{"formula": "BaTaO3", "sg": "Cmmm", "case": "on the lattice of SrTaO3", "xc": "DFT-HSE06", "calculated VBM–CBM gap [eV]": 0.00}
{"formula": "BaSrPb4Te6", "sg": "C2/m", "xc": "DFT-PBEsol", "formation energy from the elements [eV/atom]": -0.82}
{"formula": "KSeS7", "sg": "Cm", "xc": "HSE06+D3(BJ)", "calculated VBM–CBM gap [eV]": 0.00}
{"formula": "Ca4Si2Se7S", "sg": "Pm", "case": "+1.6% biaxial strain in the (100) plane", "xc": "DFT-PBEsol", "remark": "without LO-TO splitting", "maximum zone-center phonon frequency (no LO-TO splitting) [cm⁻¹]": 468}
{"formula": "Y5SbP4", "sg": "Immm", "xc": "DFT-PBEsol", "min. optical phonon freq. at Γ (imag. as negative) [cm⁻¹]": 72.10}
{"formula": "Y3RuZn2", "sg": "P4/mmm", "xc": "DFT-r2SCAN", "bulk resistivity at room temperature [micro-ohm cm]": 32.6}
{"formula": "zircon-type YAsO4", "sg": "I4_1/amd", "xc": "DFT-r2SCAN", "G_VRH [GPa]": 59.45, "isotropic Young's modulus in the Voigt–Reuss–Hill (VRH) scheme [GPa]": 156.4, "elastic constant C11 [GPa]": 251.0, "elastic constant C12 [GPa]": 43.55, "elastic constant C13 [GPa]": 95.21, "elastic constant C33 [GPa]": 327.6}
{"formula": "FrRuF6", "sg": "R-3m", "xc": "HSE03", "elastic constant C44 [GPa]": 2.96, "max. atomic spin moment ms [Bohr magnetons]": 1.896, "ν_VRH": 0.310, "longitudinal sound velocity vl (polycrystalline) [km s⁻¹]": 1.996, "transverse elastic wave velocity in the polycrystal [km s⁻¹]": 1.048, "Debye temperature ΘD from the average sound velocity [K]": 127.5}
{"formula": "ZrGeO4", "sg": "Cmmm", "case": "uniaxially strained by -2.25% along [100]", "xc": "DFT-HSE06", "calculated minimum direct energy gap [eV]": 3.188}
{"formula": "Ca2Sc2O5", "sg": "P4/mmm", "xc": "SCAN+rVV10", "remark": "doubtful", "hole effective mass mh* harmonically averaged over directions [m_e]": 1.156}
{"formula": "InAl3PSb3", "sg": "R3m", "xc": "DFT-r2SCAN", "density [g/cm³]": 4.349, "mean nearest-neighbour distance [Å]": 2.548, "lattice parameter a [Å]": 8.601, "c-axis length [Å]": 10.59, "mean interatomic distance between aluminum and its 4 nearest neighbouring atoms [Å]": 2.610}
{"formula": "InAl3P4", "sg": "Cm", "xc": "DFT-r2SCAN", "formation energy from the elements [eV/atom]": -0.64}
{"formula": "Cd2HgS2Te", "sg": "Imm2", "xc": "DFT-HSE06", "conduction-band effective mass [m_e]": 0.09}
{"formula": "InGa6AlN8", "sg": "P-42m", "xc": "HISS+SOC", "calculated VBM–CBM gap [eV]": 3.58}
{"formula": "Pt2Co4AlGa5", "sg": "I4/mmm", "xc": "DFT-HSE06", "formation energy from the elements [eV/atom]": -0.32}
{"formula": "Li4CaBi2", "sg": "R-3m", "xc": "DFT (LDA)", "remark": "doubtful: it includes the strain energy of another functional's geometry", "formation energy from the elements [eV/atom]": -0.72}
{"formula": "TiGe2O6", "sg": "P-31m", "xc": "SevenNet-0 (machine-learned potential)", "compression modulus [GPa]": 200}
{"formula": "InZn2", "sg": "I4/mmm", "xc": "DFT-r2SCAN", "atomic volume [Å³/atom]": 18.2}
{"formula": "Pt3Ni2Cd", "sg": "P4/mmm", "xc": "PBEsol+DMFT", "calculated VBM–CBM gap [eV]": 0.00}
{"formula": "Y2ScGaN", "sg": "P4/mmm", "xc": "DFT-PBEsol", "compression modulus [GPa]": 103}
{"formula": "ScZn2", "sg": "P6/mmm", "case": "-2% biaxial strain in the (0001) plane", "xc": "DFT (LDA)", "min. optical phonon freq. at Γ (imag. as negative) [cm⁻¹]": 126.1}
{"formula": "Y2Ge2O7", "sg": "C2/m", "case": "biaxially strained by -1% in the (001) plane", "xc": "DFT-r2SCAN", "atomic volume [Å³/atom]": 14.0, "expt.": "unstrained Y2Ge2O7 (P43212): volume = 13.01 Å³/atom (295 K, diffraction)"}
{"formula": "beta1-Ni3Si", "case": "uniaxial [110] strain of +2%, laterally clamped", "xc": "DFT-HSE06", "remark": "without LO-TO splitting", "maximum zone-center phonon frequency (no LO-TO splitting) [cm⁻¹]": 324}
{"formula": "SrLaAu2P2", "sg": "P-3m1", "case": "uniaxially strained by -1.2% along [11-20]", "xc": "DFT-r2SCAN", "min. optical phonon freq. at Γ (imag. as negative) [cm⁻¹]": 65.08}